Simulation summary

Formula  Symmetry  System  measured  Functional  Remark  Result
Ti3Mo3Ge2Si  P-62m  +2% uniaxial strain along [0001], other dimensions held  -  PBEsol  -  near-Fermi-level density of states (DOS, window half-width ≈ 0.2 eV) 0.894 states/eV per atom; E_strain 5.088 meV atom⁻¹; σ (uniaxial, tension positive) 5.165 GPa
orthorhombic Y2OS2  Cmc21, No. 36  -  -  HSE06+D3(BJ)  -  ΔHf -3.01 eV/atom
rhombohedral LiCdAs  R-3m, No. 166  -  -  r2SCAN+rVV10  without LO-TO splitting  highest Γ-point phonon frequency 335 cm-1
hexagonal ZnTe  P6422, No. 181  sheared by +6.75% between the [0001] and [1-100] axes  unstrained ZnTe (zinc blende, F-43m): highest zone-centre phonon 177 cm⁻¹ (single crystal, 300 K, off-resonance Raman)  optB86b-vdW  without LO-TO splitting  highest Γ-point phonon frequency 203 cm-1